Calculated properties

crystal	space group	case	functional	remark	result	measured
trigonal CoNiIn	P3m1, no. 156	-	DFT-PBEsol	-	formation energy per atom 0.10 eV per atom	-
CuSeO4	Cmcm	-	PBE+D3(BJ)	-	total magnetic moment per atom 0.17 μ_B/atom	-
cubic STO	-	under uniaxial strain of +3% in the [001] direction, other dimensions fixed	rigid-ion Morse (force field)	without LO-TO splitting	highest Γ-point phonon frequency 669 cm⁻¹	unstrained SrTiO3 (cubic perovskite, Pm-3m): highest zone-centre phonon 546.1 cm⁻¹ (single crystal, 300 K, FTIR reflectivity)
tetragonal RbLaRu₂O₆	P4/mmm, no. 123	-	DFT-PBE	-	calculated density 6.906 g/cc; mean distance to the closest neighbouring atom 2.127 angstrom; lattice parameter along the a axis 4.034 angstrom; lattice parameter c 7.720 angstrom; mean bond length between the Rb site and its 12 nearest neighbours 2.930 angstrom	-
monoclinic InGaAl₂N₄	Cm, no. 8	-	DFT-PBEsol	-	volume 11.9 A^3/atom	-
tetragonal Co₄FePt₃	I4/mmm, no. 139	(001) in-plane biaxial strain of +3%, no out-of-plane cell relaxation	DFT-PBEsol	-	total magnetic moment per atom 1.39 μ_B/atom	-
hexagonal nickel(II) selenide	-	under biaxial strain of -1% in the (0001) plane	PET-OMat-S (machine-learned potential)	-	elastic strain energy 1.534 meV/atom; ⟨σ∥⟩ (tension positive) -1.591 GPa	-
monoclinic NaLiTaNbO₆	C2, no. 5	under biaxial strain of +1% in the (100) plane	HSE06@PBE	-	computed electronic band gap 5.81 eV	-
tetragonal PbCo₂ZrO₆	P4/mmm, no. 123	-	DFT-PBEsol	doubtful	spin polarization P close to the Fermi level -25.64 %; largest local spin magnetic moment μ_spin 0.193 μB	-
monoclinic Cd₃Ga₂SnO₈	Cm, no. 8	under biaxial strain of +1.2% in the (001) plane	DFT (LDA)	-	lattice parameter along the a axis 18.21 angstrom; lattice parameter b 3.356 angstrom; lattice parameter c 5.809 angstrom; calculated density 6.827 g/cc; mean distance to the closest neighbouring atom 2.015 angstrom; minimum distance from Cd to its nearest neighbors 2.133 angstrom	-
In3GaTe4	I422	+1.5% biaxial strain in the (001) plane	DFT-PBE	-	strain component in the direction normal to (001) -0.657 %	-
WO₂ (tungsten dioxide)	-	2D form	PBE0@PBE	-	IP 7.07 eV	-
HGaO2	Pnnm	-	HSE06@PBE	-	computed electronic band gap 4.63 eV	HGaO2 (α, orthorhombic, Pnma): optical gap 5.27 eV (direct allowed, sol-gel film on quartz annealed at 300 C, UV-VIS absorption)
SiGeN2F2	Cmmm	at 6 GPa	PBE+D3(BJ)	doubtful	minimum distance from N to its nearest neighbors 1.772 angstrom	-
cubic ZrTe₂ (zirconium ditelluride)	Pa3̄, no. 205	-	r2SCAN+rVV10	-	volume 30.2 A^3/atom	-
orthorhombic CdHgPBr	Pmm2, no. 25	at 2 GPa	vdW-DF-cx	doubtful	hole effective mass mh* harmonically averaged over directions 0.457 m_0	-
SnW3O8	R-3	-	revPBE	-	N(E) within ~0.4 eV of EF 0.470 states/eV per atom	-
ilmenite AgSbO3	R-3	-	DFT (r2SCAN)	-	calculated density 6.681 g/cc; mean distance to the closest neighbouring atom 2.072 angstrom; lattice parameter along the a axis 5.341 angstrom; lattice parameter c 16.76 angstrom; mean bond length between the Ag site and its 6 nearest neighbours 2.536 angstrom	a = 5.327 Å (powder, X-ray diffraction)
trigonal HgZnSe₂	P3m1, no. 156	-	DFT-PBE	-	volume 27.0 A^3/atom	-
LaMnRuSi2	I-4m2	+3% uniaxial strain along [100], other dimensions held	DFT-PBEsol	-	mean distance to the closest neighbouring atom 2.560 angstrom; minimum distance from Si to its nearest neighbors 2.397 angstrom; longest center-to-vertex distance in the Si coordination polyhedron 2.672 angstrom	-
cubic LuGa₃	Pm3̄m, no. 221	-	DFT-PBEsol	-	B0 78 GPa	-
hexagonal VMoN₂	P6̄m2, no. 187	-	RPBE	doubtful: it includes the strain energy of another functional's geometry	formation energy per atom -0.66 eV per atom	-
monoclinic SnPtS₄	P2/m, no. 10	-	rev-vdW-DF2	-	electron effective mass 0.51 m_0	-
trigonal ScAlN₂	P3m1, no. 156	under uniaxial strain of +1.5% in the [0001] direction, other dimensions fixed	DFT (r2SCAN)	-	mean distance to the closest neighbouring atom 1.948 angstrom; minimum distance from Al to its nearest neighbors 1.886 angstrom; longest center-to-vertex distance in the Al coordination polyhedron 1.987 angstrom	-